DFT results

compound & space group & system & experimental value & method & remark & highest zone-center phonon frequency [cm⁻¹] \\
\hline
In8P5As2Sb & #160 & - & - & PET-OMat-S (machine-learned potential) & without LO-TO splitting & 306 \\
Mg4S3Te & #156 & - & - & MACE-MPA-0 (machine-learned potential) & without LO-TO splitting & 367 \\
WMoN2 & #25 & - & - & PBEsol & without LO-TO splitting & 583 \\
GaAs & - & +2% biaxial strain parallel to (001), zero out-of-plane strain & unstrained GaAs (F-43m): highest zone-centre phonon = 267.5 cm⁻¹ (zone-centre TO phonon) & SevenNet-0 (machine-learned potential) & without LO-TO splitting & 210 \\
Sc2InAlN4 & R3m & - & - & PET-MAD-S 1.6 (machine-learned potential) & without LO-TO splitting & 722 \\
MgZn3O4 & #115 & - & - & MACE-MPA-0 (machine-learned potential) & without LO-TO splitting & 568 \\
AlB2-type HfB2 & P6/mmm & - & - & PBEsol & without LO-TO splitting & 825 \\
WS3 & #221 & - & - & PET-OMAD-S (machine-learned potential) & without LO-TO splitting & 392 \\